Computed values

| formula | space group | method | V/N [A^3/atom] | observed |
|---|---|---|---|---|
| Zr3In2Al | P4/mmm | HISS | 21 | - |
| BaTaRhO₆ | P312 | GGA-PBEsol | 15 | - |
| Zr₄C₂O | C2/m | r²SCAN | 15 | - |
| Cu₂HgSiSSe₃ | Cm | LDA | 21 | - |
| Ca₂ScAgTe₄ | P2/m | GGA-PBEsol | 28 | - |
| Ag2HfP2 | C2/m | GGA-PBEsol | 18 | - |
| Cd₂SnPbAs₂Sb₂ | P1 | PET-OMat-S (machine-learned potential) | 34 | - |
| Hg₂NbF₆ | P3̄1m | r²SCAN | 17 | - |
| CsInF3 | R-3 | HSE06 | 21 | - |
| ScBiSe | P4/nmm | PET-OMAD-S (machine-learned potential) | 24 | - |
| Ga3AlAs4 | Amm2 | GGA-PBEsol | 23 | - |
| Sr3Mg3Sn2O | P1 | r²SCAN | 27 | - |
| fergusonite LaNbO4 | C2/c | GGA-PBEsol | 14 | volume = 13.85 Å³/atom (diffraction) |
| TiV₂WSi₂ | Pm | r²SCAN | 14 | - |
| BaLa₃ | P4/mmm | r2SCAN+SOC | 42 | - |
| MgAlGaSnAs₄ | I4̄ | B1WC | 25 | - |